compound; symmetry; case; functional; remark; result; expt.
3C-SiC; -; +2% biaxial strain in the (111) plane; DFT-PBEsol; -; "lowest optical phonon at the zone centre (negative if imaginary) 747.8 cm⁻¹; mean electronic relative permittivity 7.154; long-wavelength refractive index (mean over directions) 2.675; birefringence (extraordinary less ordinary index) -0.036"; "unstrained SiC (3C, F-43m): electronic permittivity 6.52 (300 K), refractive index 2.7 (at 500 nm); unstrained SiC (6-layer polytype, P63mc): size of the birefringence 0.043 (at 589 nm, Thibault's sodium-light value)"
PbO; -; nanosheet, on the lattice of SnO; HSE06@PBE; -; ionization potential 5.9 eV; -
tetragonal ordered Hf0.5Ti0.5O2; I-4m2; +2.4% biaxial strain in the (001) plane, other dimensions held; HSEsol; -; theoretical band gap 3.6 eV; Hf0.5Ti0.5O2 (orthorhombic, Pbcn): optical gap 3.42 eV (nanostructure, nanocrystalline sputtered film, allowed indirect transition, optical transmission)
monoclinic ordered InP0.25As0.5Sb0.25; Pm; -; MACE-MPA-0 (machine-learned potential); -; bulk modulus 50 GPa; -
tetragonal LuOI; P4/nmm; -1% biaxial strain in the (001) plane; PBE+D3(BJ); without LO-TO splitting; top optical phonon 549 cm⁻¹; -
tetragonal LuSi2NbO8; I-4m2; +3.6% biaxial strain in the (100) plane; DFT-PBEsol; -; "lattice constant c 6.140 Å; density 5.527 g/cm³; mean distance to the nearest neighbour 1.729 Å; shortest distance from O to its first shell of neighbours 1.650 Å; longest distance from O to its first shell of neighbours 1.672 Å; strain normal to the (100) plane -1.745 %"; -
α-SnS; -; -1.5% biaxial strain in the (100) plane; rev-vdW-DF2; -; volume 24 Å³ per atom; unstrained SnS (Pnma): volume 24.54 Å³/atom (diffraction)
calcite CaCO3; -; -; WC; -; hole mass (harmonic mean over directions) 2.381 m_e; -